Calculated properties

With PBEsol, we obtain for a neutral Ge_Li center in Co1 Ge1 Li1 Zr1 [F-43m, cubic] (calculated in a cell of 32 atoms) (remark: doubtful) a net spin magnetisation per cell of 0.302 μB and a largest single-site spin moment (m_max) of 0.040 μB.
Calculations on a P_Si center (site 6 of 9) in C1 Si9 Sn2 [P3m1, trigonal] (1 of 27 replaced) with LDA yield an average DOS within approximately ±0.4 eV of the Fermi level of 0.221 states/eV per atom.
With LDA, we obtain for the (001) surface plane of Ag2 Cu5 [I4/mmm, tetragonal] (film thickness 11.9 Å) a work function φ of 4.77 eV.
With vdW-DF2, we obtain for C1 Hf4 O2 Zr2 [C2/m, monoclinic] a cell volume per atom of 16.8 A^3/atom.
With HSE06, we obtain for the (001) surface plane of Cs1 F2 Tl1 [C2/m, monoclinic] (film thickness 10.8 Å) a theoretical electronic band gap of 4.58 eV.
Calculations on a Re_Pt center (10-fold site) in Ge2 Pt3 [Cmcm, orthorhombic] (1 of 18 replaced) with PBEsol yield an average DOS within approximately ±0.4 eV of the Fermi level of 0.431 states/eV per atom.
With HSE06, we obtain for the (001) surface plane of Fe1 Pt2 [I4/mmm, tetragonal] (film thickness 11.3 Å) (remark: doubtful: it includes the strain energy of another functional's geometry) a surface energy γ of 1.45 J/m².
Calculations on the (001) surface of SrAg2Te2 [C2/c] (6.8 Å film) with LDA yield an E_vac − E_VBM of 4.69 eV.
With PBEsol+DMFT, we obtain for a neutral Mg-on-Ga antisite in Mg2Co3Ga [R-3m] (24-atom cell) a largest long-lived d-shell local moment in the paramagnetic state of 0.707 μB and a largest instantaneous d-shell magnetic moment of 1.500 μB.
With PET-OMAD-S (machine-learned potential), we obtain for Pb3 Se2 Sn2 Te3 [C2/m, monoclinic] a bulk elastic modulus of 44 GPa.
Calculations on the (110) surface plane of Mn1 Ta1 [Pm-3m, cubic] (film thickness 6.4 Å) with MACE-MPA-0 (machine-learned potential) yield a surface energy γ of 2.54 J/m².
Calculations on In8 Mg3 Sr3 [Immm, orthorhombic] with PET-OMat-S (machine-learned potential) yield an E_form of -0.35 eV atom⁻¹.
Calculations on Sc2In2AlGa2N7 [Cm] with BEEF-vdW yield a conduction-band effective mass of 0.22 m₀.
With rVV10, we obtain for a neutral v_Se center (site 1 of 5) in Nb1 Se5 Te3 W3 [P3m1, trigonal] (36-atom cell, μ_i = μ_i(pure element)) an E_f of 3.08 eV.
Calculations on a neutral v_Al center in Al1 Zn7 [Fm-3m, cubic] (calculated in a cell of 32 atoms) with r2SCAN yield a mean radial displacement of the defect's first coordination shell (positive outward) of -0.057 Å and a largest displacement of a host atom of 0.057 Å.
Calculations on Sc3PdO [Cmcm] with optPBE-vdW yield an average DOS within approximately ±0.2 eV of the Fermi level of 0.858 states/eV per atom.
Calculations on a (100) film of Ir8Rh (about 8 Å thick ({110} on the underlying cubic axes), with Au for the outermost Ir) with r2SCAN yield a work function φ of 5.23 eV.
In the lab, FeGeO3 (C2/c) shows a volume of 11.36 Å³/atom (diffraction). With PET-OMat-S (machine-learned potential), we obtain for FeGeO3 clinopyroxene [C2/c, monoclinic] a cell volume per atom of 11.9 A^3/atom.
With r2SCAN, we obtain for the (001) surface plane of Al1 Y1 [Cmcm, orthorhombic] (film thickness 11.0 Å) a work function φ of 3.48 eV.
With PET-OMat-S (machine-learned potential), we obtain for As2 S3 Sb4 Te1 [Cm, monoclinic] (remark: doubtful: it includes the strain energy of another functional's geometry) a mixing energy relative to Sb2AsS2 and Sb2AsTe2 in the C2/m structure of 3.093 meV per atom.
With LDA, we obtain for H4 Li3 Na1 Se4 [P2, monoclinic] a directionally averaged hole effective mass (harmonic mean) of 0.852 m₀.
With PBEsol, we obtain for the (001) surface of Au3In2Bi2 [C2/m] (11.5 Å film) a theoretical electronic band gap of 0.00 eV.
Calculations on a neutral v_O center (site 1 of 2) in Cr2 O8 Sr1 Y1 [I-4m2, tetragonal] (calculated in a cell of 36 atoms) with r2SCAN yield an average DOS within approximately ±0.4 eV of the Fermi level of 0.351 states/eV per atom, a degree of spin polarisation around E_F of 96.89 %, a net spin magnetisation per cell of 5 μB and a largest single-site spin moment (m_max) of 2.199 μB.
With BLYP+D3(BJ), we obtain for a neutral v_S center (site 1 of 4) in Ge1 S4 Se6 Sn4 [P3m1, trigonal] (45-atom cell, μ_i = μ_i(pure element)) (remark: doubtful: it includes the strain energy of another functional's geometry) an E_f of 0.55 eV.